Simulation summary

Task: estimate the r²SCAN+D3 result for CuNb3O8 (space group P2_1/c, monoclinic).
Answer: formation enthalpy -2.57 eV atom⁻¹

Q: What does DFT-r2SCAN give for silver iodate (space group Pca2_1, orthorhombic)?
A: The formation enthalpy is -0.35 eV atom⁻¹.
As measured, AgIO3 (Pca21) has a formation enthalpy of -171.1 kJ/mol (298 K).

Q: What does DFT-HSE06 give for pyrite-type manganese ditelluride?
A: The formation enthalpy is -0.51 eV atom⁻¹.
As measured, it has a formation enthalpy of -125.6 kJ/mol.

Task: estimate the r²SCAN+D3 result for La5Si3 (space group I4/mcm, tetragonal).
Answer: formation enthalpy -0.69 eV atom⁻¹

Q: What does DFT-r2SCAN give for europium oxysulfate (space group C2/c, monoclinic)?
A: The formation enthalpy is -2.57 eV atom⁻¹.

Task: estimate the RPBE result for Heusler Rh2MnSn (space group Fm-3m).
Answer: formation enthalpy -0.45 eV atom⁻¹

Q: What does revTPSS give for CsDyCdSe3 (space group Cmcm, orthorhombic)?
A: The formation enthalpy is -1.43 eV atom⁻¹.

Task: estimate the BEEF-vdW result for L12 Fe3Pt.
Answer: formation enthalpy -0.09 eV atom⁻¹

Q: What does rev-vdW-DF2 give for tetragonal triuranium silicide?
A: The formation enthalpy is -0.24 eV atom⁻¹.
Measurements on it find a formation enthalpy of -22 kcal/mol, or -0.239 eV/atom (298 K).

Q: What does SCAN give for monoclinic zirconium dioxide (space group P2_1/c, monoclinic)?
A: The formation enthalpy is -3.79 eV atom⁻¹.
Experimentally, it has a formation enthalpy of -3.797 eV/atom (baddeleyite).

Q: What does DFT-PBEsol give for cobalt diphosphide (space group P2_1/c, monoclinic)?
A: The formation enthalpy is -0.67 eV atom⁻¹.

Task: estimate the revPBE result for L21 Ni2MnIn.
Answer: formation enthalpy -0.10 eV atom⁻¹
Experiment gives Ni2MnIn (Fm-3m) a formation enthalpy of -98 kJ/mol (give or take 0.021, by direct reaction calorimetry).

Task: estimate the HSE06+D3 result for rock-salt zirconium monocarbide.
Answer: formation enthalpy -1.05 eV atom⁻¹
Experiment gives it a formation enthalpy of -45 kcal/mol (298 K).

Q: What does optB86b-vdW give for terbium manganite (space group Pnma, orthorhombic)?
A: The formation enthalpy is -2.86 eV atom⁻¹.

Q: What does RPBE give for zircon-type yttrium arsenate (space group I4_1/amd, tetragonal)?
A: The formation enthalpy is -2.21 eV atom⁻¹.

Task: estimate the revTPSS result for Ca3Fe2Si3O12 garnet.
Answer: formation enthalpy -2.61 eV atom⁻¹
Experiment gives it a formation enthalpy of -5761.6 kJ/mol (andradite, 298 K).